Computed values

Compound & Symmetry & Case & observed & Method & Ionization energy [eV] \\
\hline
rhombohedral Cd1 Mg1 Te2 & R3m & (11$\bar{2}$0) surface, 6.9 Å thick film & - & hybrid DFT (HSE06) & 6.0 \\
trigonal Cd1 S1 Se1 Zn1 & P3m1 & (11$\bar{2}$0) surface, 6.1 Å thick film & - & DFT (PBE) & 5.9 \\
rhombohedral Ca1 Cd1 F4 & R$\bar{3}$m & (11$\bar{2}$0) surface, 7.6 Å thick film & - & HSE06@PBE & 8.7 \\
wurtzite zinc monoxide & - & (10$\bar{1}$0) surface, 11.2 Å thick film & ionisation energy = 8 eV ((10-10) face) & HSE06@PBE & 7.3 \\